Calculated properties

PBE run on Ga₃Zn (No. 221) finished: calculated electronic band gap = 0.00 eV
PBE run on MoSe2, sheet, +1% uniaxial strain along a shortest lattice vector, other dimensions held finished: lowest zone-center optical phonon frequency (negative if imaginary) = 161.2 cm-1
PBE+rVV10L+U run on HfSi₃O₈ (No. 5) (remark: doubtful) finished: directionally averaged hole effective mass (harmonic mean) = 3.485 m0
LDA run on β-SnSe, -0.75% biaxial strain parallel to (010) finished: average volume per atom = 24.9 Å^3/atom [measured: unstrained SnSe (Fm-3m): volume = 27.27 Å³/atom (diffraction)]
PBE run on zinc-blende CdSe (No. 216) (remark: without LO-TO splitting) finished: maximum zone-center phonon frequency (no LO-TO splitting) = 155 cm-1 [measured: zone-centre TO phonon = 169 cm⁻¹ (zincblende, 300 K)]
GFN1-xTB (tight binding) run on NbPtS₄, sheet, biaxially strained in plane by +1.2% (remark: doubtful: the average over energy may be far from the value at the Fermi level itself, and can even change the other way) finished: electronic density of states near the Fermi level (within about 0.2 eV) = 0.753 states/eV per atom
r2SCAN run on InS, sheet, uniaxial strain of +1.6% in the sheet plane, transverse to the shortest primitive vector finished: CBM effective mass = 0.25 m0
PBEsol run on BaSnZr₂O₆ (No. 123), under 4 GPa pressure finished: average volume per atom = 14.1 Å^3/atom
LDA run on Ga2AlSb3 (I-4m2) finished: average volume per atom = 28.0 Å^3/atom
PBEsol run on MoSSe, sheet, biaxially strained in plane by +1% finished: lowest zone-center optical phonon frequency (negative if imaginary) = 205.3 cm-1
PBE run on LiTaO₃ (No. 127) finished: E − E(R3c) = 89.82 meV per atom
CHGNet 0.3.0 (machine-learned potential) run on Zn₂As₂O₇ (No. 12), +2% uniaxial deformation along [010], cell otherwise fixed finished: strain energy = 1.873 meV per atom, applied uniaxial stress (σ > 0 for tension) = 2.389 GPa
PET-OMat-S (machine-learned potential) run on In₂AlGaO₆ (No. 146), +2% biaxial strain parallel to (0001) finished: strain energy = 10.38 meV per atom, average in-plane normal stress (+ tensile, − compressive) = 7.368 GPa
LAK run on HfFe6Ga6 (Immm), +1.5% biaxial strain in the (001) plane finished: electronic density of states near the Fermi level (within about 0.4 eV) = 0.374 states/eV per atom, spin polarization near EF = 5.36 %, highest spin magnetic moment among all atomic sites = 2.561 μB
PBE run on TiVSi₄ (No. 22), under 6 GPa pressure finished: electronic density of states near the Fermi level (within about 0.2 eV) = 0.325 states/eV per atom
LDA run on GeHf₂C₂Sn (No. 156) finished: crystal density = 8.970 g/cc, mean NN distance = 2.184 Å, a-axis lattice constant = 3.441 Å, unit-cell parameter c = 10.33 Å, mean distance between the Hf site and its first-shell neighbors = 2.103 Å
PET-OMat-S (machine-learned potential) run on La₂CoAlO₆ (No. 123) (remark: without LO-TO splitting) finished: maximum zone-center phonon frequency (no LO-TO splitting) = 654 cm-1
PBEsol run on monoclinic AlNbO₄, ε_[100] = +2.4%, uniaxial finished: calculated electronic band gap = 3.60 eV
SevenNet-0 (machine-learned potential) run on NiCo2TiAl2 (P-4m2) finished: lowest zone-center optical phonon frequency (negative if imaginary) = 47.55 cm-1
LDA run on RuCoAl₂ (No. 123), ε_[110] = +1%, uniaxial finished: electronic density of states near the Fermi level (within about 0.2 eV) = 0.582 states/eV per atom, average Fermi velocity = 4.123 10⁵ m/s
PBE run on LaLuAl₂O₆ (No. 121) (remark: doubtful: it includes the strain energy of another functional's geometry) finished: enthalpy of formation = -3.18 eV atom⁻¹
GW (G₀W₀@PBE) run on Be2C (Fm-3m) finished: calculated electronic band gap = 1.97 eV
PBEsol run on ordered Si₂.₅Ge₀.₅N₄ (No. 6), +3% uniaxial deformation along [100], cell otherwise fixed finished: applied uniaxial stress (σ > 0 for tension) = 10.77 GPa
PBEsol run on YBaCuCrO₅ (No. 99) finished: electronic density of states near the Fermi level (within about 0.2 eV) = 0.303 states/eV per atom, spin polarization near EF = 79.02 %, highest spin magnetic moment among all atomic sites = 2.473 μB
r2SCAN run on Ac3In (P63/mmc) finished: crystal density = 8.561 g/cc, mean NN distance = 3.628 Å, a-axis lattice constant = 7.749 Å, unit-cell parameter c = 5.937 Å, average nearest-neighbor distance at the 12-coordinate In site = 3.755 Å
PET-OMat-S (machine-learned potential) run on ordered In₀.₅Ga₀.₅Bi (No. 115) finished: average volume per atom = 37.1 Å^3/atom
PBE+D3(BJ) run on As₂Te₃ (No. 12), ε_[100] = +0.8%, uniaxial finished: lowest zone-center optical phonon frequency (negative if imaginary) = 46.94 cm-1
LDA run on Ga2AsCl (Pmn21) finished: average volume per atom = 20.4 Å^3/atom
PBEsol run on beta′-AgZn finished: elastic tensor component C44 = 66.63 GPa, Voigt-Reuss-Hill Poisson ratio ν_VRH = 0.391 [measured: C44 = 54.8 GPa (ultrasonic pulse-echo data of Matsuo 1980)]
PBE run on ordered Zn₀.₅Hg₀.₅Te (No. 160), +1% biaxial strain parallel to (0001) finished: lowest zone-center optical phonon frequency (negative if imaginary) = 28.20 cm-1
LDA run on MgGeHf2O6 (R3) (remark: doubtful: it includes the strain energy of another functional's geometry) finished: enthalpy of formation = -3.05 eV atom⁻¹
GFN1-xTB (tight binding) run on h-BN (remark: without LO-TO splitting) finished: maximum zone-center phonon frequency (no LO-TO splitting) = 1255 cm-1 [measured: highest zone-centre phonon = 1365 cm⁻¹ (hexagonal layered (h-BN), powder, Raman spectroscopy)]